Computed values

Compound & Symmetry & Case & observed & Method & Result \\
\hline
NaCeP$_{2}$Se$_{6}$ & P2$_{1}$/c, no. 14 & - & - & DFT (PBE) & spin moment of cerium 0.99 Bohr magnetons \\
Ni3V2O8 & Cmce & - & bulk modulus = 139 GPa (orthorhombic kagome staircase, 298 K, third-order Birch-Murnaghan fit, synchrotron X-ray diffraction) & PBE0 & bulk modulus 142 GPa \\
D88 pentatitanium trisilicide & - & - & volume = 15.57 Å³/atom (diffraction) & r2SCAN meta-GGA & mean atomic volume 15 A^3/atom \\
trirutile zinc tantalate & - & - & ZnTa2O6 (Pbcn): volume = 11.32 Å³/atom (diffraction) & r²SCAN+D4 & mean atomic volume 11 A^3/atom \\
anti-ReO3 copper nitride & - & geometry: r2SCAN & Cu3N (Pm-3m): smallest direct gap = 1.9 eV (direct Tauc gap, N-rich film sputtered in N2+Ar at 5.0 Pa, surface oxidised, transmission) & an optimally tuned hybrid with spin-orbit coupling & calculated direct gap E$_{g}$^dir 1.62 eV \\
Li2SO4·H2O & P21 & - & - & DFT (PBE) & ion-clamped dielectric constant 2.22 \\
CsCu$_{2}$I$_{3}$ & Cmcm, no. 63 & - & - & HSE06, corrected for spin-orbit coupling & calculated direct gap E$_{g}$^dir 3.26 eV \\
yttrium tritelluride & Cmcm, no. 63 & - & - & rev-vdW-DF2 & unit-cell edge length a 4.321 Å; lattice parameter b 25.609 Å; unit-cell parameter c 4.329 Å \\
PbFeO(BO3) & Pnma & - & - & r²SCAN+U & bulk modulus 72 GPa \\
tetragonal barium carbide & - & - & formation enthalpy = -18 kcal/mol (298 K) & DFT (PBEsol) & E$_{f}$ 0.2 eV atom⁻¹ \\
alpha-silver gallium oxide & R-3m, no. 166 & - & a = 2.989, c = 18.534 Å (3-layer polytype, powder) & HSEsol & unit-cell edge length a 2.965 Å; unit-cell parameter c 18.383 Å \\
Mn5Si3-type Zr$_{5}$Si$_{3}$ & - & - & volume = 18.71 Å³/atom (diffraction) & revTPSS & mean atomic volume 19 A^3/atom \\